First-principles data

We ran r2SCAN on MgZnO2 (F-43m) (remark: doubtful: it includes the strain energy of another functional's geometry) and found that its formation energy is -2.28 eV atom⁻¹. When Mo3ReS4Se4 (P-6m2) (-1% biaxial strain in the (0001) plane) is calculated with PBE+D3(BJ) (remark: doubtful), the maximum site-projected spin moment is 0.403 μ_B. We ran MACE-MPA-0 (machine-learned potential) on MnCo2Pd5 (Pm, No. 6) and found that its lowest optical-branch frequency at the BZ center (negative for an imaginary mode) is 65.57 cm⁻¹. When NaO (P-62m, No. 189) is calculated with PBEsol, the static dielectric constant ε_0 is 5.8. When ZrRuN2 (R-3m) (-1% biaxial strain in the (0001) plane) is calculated with PBE, the cell volume per atom is 10.6 Å^3/atom. When ZrMoSiGe (Pmm2, No. 25) (in the ZrTiSiGe lattice) is calculated with PBEsol, the DOS near E_F (about ±0.2 eV) is 0.888 states/eV per atom. We ran PBEsol on HfTi2VSi4 (Pmm2) and found that its cell volume per atom is 14.9 Å^3/atom. When PtO2 (P6_3mc, No. 186) is calculated with PBE, the computed minimum direct band gap is 1.904 eV. When a sheet of NaSbBr4 is calculated with LDA, the IP is 6.89 eV. We ran PBEsol on BaFe2PAs (I4mm) and found that its a-axis length is 3.839 Å, its unit-cell edge length c is 12.32 Å, its calculated density is 6.489 g/cm^3 and its average nearest-neighbor distance ⟨d_NN⟩ is 2.431 Å. We ran HSE06@PBE on an ultrathin sheet of ZrSn2S6 (in-plane strain: +1%, biaxial) and found that its conduction band minimum below the vacuum level is 5.45 eV. When Zr2Ti3N5 (I4/mmm, No. 139) (+1.5% (001) biaxial strain) is calculated with PBEsol, the cell volume per atom is 10.7 Å^3/atom. We ran MACE-MPA-0 (machine-learned potential) on Pb2Ga (I4/mmm) (remark: without LO-TO splitting) and found that its maximum zone-center phonon frequency (no LO-TO splitting) is 100 cm⁻¹. We ran PBE on HfTiV2O8 (Cmm2, No. 35) and found that its DOS near E_F (about ±0.4 eV) is 0.358 states/eV per atom and its maximum site-projected spin moment is 1.195 μ_B. When Li2MnCoP2 (P-4m2, No. 115) (+1% biaxial strain parallel to (001), zero out-of-plane strain) is calculated with MACE-MPA-0 (machine-learned potential), the lowest optical-branch frequency at the BZ center (negative for an imaginary mode) is 173.9 cm⁻¹. When AgCu5Sn2 (Pm, No. 6) (+2% biaxial strain parallel to (010), zero out-of-plane strain) is calculated with PBEsol, the average nearest-neighbor distance ⟨d_NN⟩ is 2.661 Å, the shortest Ag–neighbor distance in the first coordination shell is 2.687 Å and the d_max from Ag to its first coordination shell is 3.029 Å. When AlBN2 (P3m1, No. 156) (-4.5% (0001) biaxial strain) is calculated with GW (G0W0 from PBEsol), the computed E_g is 4.60 eV. When Cs2AgBiI6 (P4/mmm, No. 123) is calculated with PET-OMAD-S (machine-learned potential), the bulk modulus is 19 GPa. When CsGaOSe (Pmm2, No. 25) is calculated with LDA, the cell volume per atom is 24.4 Å^3/atom. We ran r2SCAN on GaAlN2 (P3m1, No. 156) and found that its computed E_g is 3.06 eV. Experiment gives Fe (Fm-3m) an ordered moment of 0.7 μB (fcc, for Fe, metastable fcc phase), a Young's modulus of 120 GPa (austenite (fcc), 1185 K, dynamic technique) and a C11 of 154 GPa (γ (fcc), single crystal, 1428 K, adiabatic, approximate). Experiment gives Fe (bcc, Im-3m) a shear modulus of 81 GPa. We ran PBE on fcc Fe (remark: not the ground state) and found that its ⟨v_F⟩ is 3.673 10⁵ m/s, its spin polarization P close to the Fermi level is 16.06 %, its maximum site-projected spin moment is 1.072 μ_B, its shear modulus (VRH average) is 141.4 GPa, its Young's modulus (Voigt–Reuss–Hill average) is 347.0 GPa and its elastic modulus C11 is 338.3 GPa. When TiMnO4 (Cmmm, No. 65) is calculated with PBE, the formation energy is -2.34 eV atom⁻¹. We ran HSE06@PBE on AlGa3Sb4 (P-43m, No. 215) and found that its computed minimum direct band gap is 0.942 eV. Experimentally, AgInS2 (Pna21) has a = 6.997, b = 8.273, c = 6.694 Å (diffraction, on the paper's own axes). Experimentally, AgInS2 (chalcopyrite, I-42d) has a density of 4.97 g/cm³. When AgInS2 (Pna21) is calculated with PBEsol, the calculated density is 4.990 g/cm^3, the average nearest-neighbor distance ⟨d_NN⟩ is 2.479 Å, the a-axis length is 6.998 Å, the length of lattice vector b is 8.173 Å, the unit-cell edge length c is 6.675 Å and the average distance from the Ag site to its 4 nearest neighbors is 2.511 Å. We ran PET-MAD-S 1.6 (machine-learned potential) on AlSc3O6 (R3, No. 146) (+1.5% axial strain in the [0001] direction) and found that its strain energy is 1.797 meV atom⁻¹ and its uniaxial stress σ (positive in tension) is 3.503 GPa. When SrFeBO4 (Ccc2, No. 37) is calculated with r2SCAN, the maximum site-projected spin moment is 3.940 μ_B. We ran LDA on Cd3S2Se (P3m1) and found that its cell volume per atom is 24.8 Å^3/atom. When InVO2 (Fd-3m, No. 227) is calculated with PBE+U, the maximum site-projected spin moment is 1.980 μ_B. When VZr7N8 (P-3m1) is calculated with SevenNet-0 (machine-learned potential), the bulk modulus is 233 GPa. When In2GaP3 (P3m1, No. 156) is calculated with r2SCAN, the shear modulus (VRH average) is 39.14 GPa, the Young's modulus (Voigt–Reuss–Hill average) is 99.54 GPa, the elastic modulus C11 is 129.7 GPa, the elastic modulus C12 is 45.27 GPa and the elastic modulus C13 is 39.24 GPa. We ran PBEsol on Al2NP (P-6m2) and found that its computed minimum direct band gap is 0.835 eV. We ran PBE on CoPtPdZn (Pmm2, No. 25) and found that its a-axis length is 2.785 Å, its length of lattice vector b is 3.618 Å, its unit-cell edge length c is 5.572 Å, its calculated density is 12.59 g/cm^3, its average nearest-neighbor distance ⟨d_NN⟩ is 2.648 Å and its shortest Pd–neighbor distance in the first coordination shell is 2.669 Å.